Simulation summary

(134) Ti$_{2}$B$_{2}$O$_{7}$ surface (space group No. 15); r2SCAN meta-GGA; surface energy per unit area 0.70 J m-2
HgZn$_{2}$Si$_{3}$As$_{6}$ (space group No. 5); r2SCAN meta-GGA; mean atomic volume 22.3 Å^3/atom
Zn$_{4}$PS$_{2}$I (space group No. 121); r2SCAN meta-GGA; theoretical density 4.52 g/cm³; E$_{hull}$ (compound itself excluded from the hull) 49 meV atom⁻¹; cohesive energy 2.71 eV per atom
Mg$_{3}$Te$_{2}$I$_{2}$ (space group No. 164); r2SCAN meta-GGA; elastic shear modulus 11 GPa; E-modulus 27 GPa
nickel thorium nitride NiThN$_{2}$ (space group No. 123), neutral vacancy on the nitrogen sublattice (VN), nitrogen chemical potential at its upper limit; r2SCAN meta-GGA; formation energy E$_{f}$ 0.73 eV
Se$_{4}$N$_{4}$ (space group No. 15); HSE06 hybrid DFT; computed lowest direct bandgap 2.74 eV; computed band gap with SOC 2.73 eV
gamma-CuBr (space group F-43m), (311) surface; r²SCAN+rVV10 (remark: may be polar); surface energy per unit area 0.32 J m-2
vanadium molybdenum nitride VMo$_{2}$N$_{5}$ (space group No. 63), (011) surface plane; r²SCAN+rVV10; electron work function 5.21 eV
Mn3Rh4PdAgIn3 (space group I-4m2, no. 119); r2SCAN meta-GGA (remark: the magnetic order is undecided); magnetization M 0.00 μ_B/atom
ordered AlSb$_{0.5}$As$_{0.5}$ (space group No. 31); r²SCAN+rVV10; theoretical density 4.04 g/cm³; E$_{hull}$ (compound itself excluded from the hull) 40 meV atom⁻¹; cohesive energy 3.72 eV per atom
Li$_{2}$CdGeO$_{4}$ (space group No. 121); HSE06 hybrid DFT; computed bandgap 3.91 eV
molybdenum aluminum silicide MoAlSi (space group No. 153), (11$\bar{2}$2) surface plane; r2SCAN meta-GGA; surface energy per unit area 2.34 J m-2
Be$_{6}$BCl$_{3}$F$_{12}$ (space group No. 166); r2SCAN meta-GGA; mean atomic volume 16.0 Å^3/atom
LiCaAs (space group P4/nmm); r²SCAN+rVV10; formation energy -1.22 eV per atom
Ca$_{11}$Pb$_{2}$Ge$_{17}$O$_{48}$ (space group No. 1); HSE06 hybrid DFT; formation energy -2.11 eV per atom
CaMnGeO$_{4}$ (space group No. 62); r²SCAN+U; theoretical density 4.32 g/cm³; E$_{hull}$ (compound itself excluded from the hull) 60 meV atom⁻¹
ScCu4Au (space group F-43m); r2SCAN meta-GGA; formation energy -0.33 eV per atom
RbCaF3 (space group Pm-3m); r2SCAN meta-GGA; mean atomic volume 17.6 Å^3/atom [expt.: volume = 17.56 Å³/atom (diffraction)]
InSi$_{2}$N$_{3}$ (space group No. 36); HSE06 hybrid DFT; computed lowest direct bandgap 2.17 eV; computed band gap with SOC 1.87 eV
Sr$_{2}$GeAs$_{4}$ (space group No. 122); r2SCAN meta-GGA; B$_{0}$ 40 GPa
MoTe2O7 (space group P21/c), interstitial Co; the study of a defect (r²SCAN+rVV10, against HSE06's band edges); defect formation energy for a midgap Fermi level, minimized over the allowed atomic chemical potentials 0.83 eV; Co_i formation energy (E$_{F}$ at midgap, elemental Co reference) -0.56 eV
strontium ruthenium hydride SrRuH$_{8}$ (space group No. 142); r2SCAN meta-GGA; computed bandgap 3.83 eV
KCuZnTiSe$_{3}$S (space group No. 40), phosphorus at the sulfur position (PS); the study of a defect in DD-RSH-CAM (with r²SCAN's lattice and size correction); donor level below the CBM (DD-RSH-CAM) 3.38 eV; E$_{A}$ − E$_{VBM}$ of the defect (DD-RSH-CAM) 1.26 eV; min(E$_{T}$ − E$_{V}$, E$_{C}$ − E$_{T}$) for the deepest defect level in DD-RSH-CAM 1.26 eV
Hg3Bi2Sb2 (space group R-3m); r²SCAN+D4; elastic shear modulus 12 GPa; E-modulus 32 GPa
ZrMoC2 (space group P63/mmc), (11-28) surface; r2SCAN meta-GGA; electron work function 3.58 eV
intermetallic CoGa$_{2}$ (space group No. 70); r²SCAN+rVV10; theoretical density 8.40 g/cm³; E$_{hull}$ (compound itself excluded from the hull) 144 meV atom⁻¹; cohesive energy 3.75 eV per atom; DOS at E$_{F}$ 0.16 per eV per atom
magnesium vanadium oxide MgV$_{2}$O$_{6}$ (space group No. 12); HSE06 hybrid DFT; computed bandgap 4.21 eV
Cu(N$_{2}$)(AsF$_{6}$) (space group No. 14); HSE06 hybrid DFT; computed lowest direct bandgap 4.46 eV; computed band gap with SOC 4.40 eV
zirconium tantalum oxide ZrTa$_{2}$O$_{7}$ (space group No. 15), hydrogen interstitial ($\mathrm{H_{i}}$); the study of a defect in DD-RSH-CAM (with r²SCAN's lattice and size correction); donor level below the CBM (DD-RSH-CAM) 0.77 eV; E$_{A}$ − E$_{VBM}$ of the defect (DD-RSH-CAM) 5.17 eV; min(E$_{T}$ − E$_{V}$, E$_{C}$ − E$_{T}$) for the deepest defect level in DD-RSH-CAM 0.77 eV; ΔE$_{form}$(H_i, q = +1, E$_{F}$ = E$_{VBM}$) from DD-RSH-CAM with a H$_{2}$(g) reservoir -3.42 eV
(113) intermetallic ScMgFe$_{2}$Ir$_{4}$ surface (space group No. 123); r2SCAN meta-GGA; surface energy per unit area 2.32 J m-2
strontium tin niobium oxide Sr$_{3}$SnNb$_{8}$O$_{24}$ (space group No. 2); r2SCAN meta-GGA; formation energy -2.98 eV per atom
Zr3NbN4 (space group Cmmm); r2SCAN meta-GGA; mean atomic volume 11.7 Å^3/atom